Compound; Space group; System; Method; Remark; Result; lab value
TlMoF6; C2/m; -; r2SCAN+U; -; formation energy per atom -2.54 eV/atom; -
CuZnBS3; Cc; -; HSE06; -; calculated E_g 3.24 eV; -
CsInTe3; P21/c; compare: mixture; PBE against the same mixture; -; ΔE_PBE vs. competing-phase mixture 4 meV per atom; -
A15 trichromium silicide; -; -; r2SCAN; -; bulk modulus B 147 GPa; -
Ta3GaC; Pm-3m; no spin; r2SCAN; -; formation energy per atom -0.07 eV/atom; -
Cs3NiS3; C2/m; -; r2SCAN; -; "mass per unit volume 3.83 g/cc; cohesion energy 3.25 eV/atom"; -
Lu₅IrSb₃; P6₃/mcm; -; r2SCAN; -; volume per atom 24.1 Å³ per atom; -
K₂PdCl₄ (potassium palladium(II) chloride); P4/mmm; -; HSE06; -; calculated E_g 3.14 eV; optical gap = 1.83 eV (single crystal, 8 K, optical absorption)
Ba3Ag3Bi2Sb; P3m1; -; HSE06; -; net magnetization 0.00 μB per atom; -
Na₂FeSe₂; Ibam; -; r2SCAN; -; net magnetization 0.00 μB per atom; -
calcite CaCO3; R-3c; -; HSE06; -; calculated direct gap E_g^dir 7.24 eV; -
KRuO₃; R3̄; -; PBE; -; net magnetization 0.00 μB per atom; -
Sr₂CuCoO₄; Pmmm; transition: Néel; PBE+U linear response; -; Weiss constant θ from linear-response J_ij -110 K; -
V₂P₂O₇; C2/m; -; r2SCAN+rVV10; -; volume per atom 11.0 Å³ per atom; -
Li₂MnO₂; Immm; -; PBE; -; "mass per unit volume 3.35 g/cc; cohesion energy 4.39 eV/atom"; -
Ca₂OCl₂; P3̄m1; -; r2SCAN+rVV10; -; "mass per unit volume 2.66 g/cc; decomposition energy ΔE_d (compound minus competing phases) 169 meV per atom; cohesion energy 4.83 eV/atom"; -
LiFeS2; Cm; -; HSE06; -; calculated direct gap E_g^dir 2.09 eV; -
MnBr₂ (manganese dibromide); P3̄m1; -; HSE06; -; calculated E_g 4.57 eV; MnBr2 (P-3m1): band gap = 4.4 eV (film, 1 layer, 1.7 K, scanning tunnelling spectroscopy)
Li₄Mg₂AlSi; P4̄m2; -; HSE06; -; net magnetization 0.00 μB per atom; -
VB3O6; C2/c; -; r2SCAN+U; -; net magnetization 0.00 μB per atom; -
Ca₃PrPd₂Zn₂; P4/mmm; -; r2SCAN; "4f moments left out; the magnetic order is undecided"; "maximum local magnetic moment 0.16 μ_B; absolute value of the spin polarization at E_F 2 %; energy by which FM order is favored over the best competing order 0.0 meV per magnetic atom"; -
Sr₂CoSbO₆; P1̄; -; PBE; -; volume per atom 12.9 Å³ per atom; -
CuMnGa₂O₅; C2/m; -; r2SCAN+U; -; net magnetization 0.00 μB per atom; -
K₂NiAs₂; Cmcm; -; r2SCAN; -; formation energy per atom -0.35 eV/atom; -